## rock-salt VN [No. 225], at 8 GPa
DFT (r2SCAN) results
lattice constant a: 4.075 Å
density ρ: 6.375 g/cm³
average nearest-neighbour interatomic distance: 2.037 Å
distance from nitrogen to the closest atom in its first coordination shell: 2.037 Å
longest N–X distance (X = first-shell neighbor): 2.037 Å
volumetric change: -2.255 %
experiment: VN (Fm-3m) at ambient pressure: a = 4.133 Å (293 K, diffraction), density = 6.13 g/cm³ (298 K)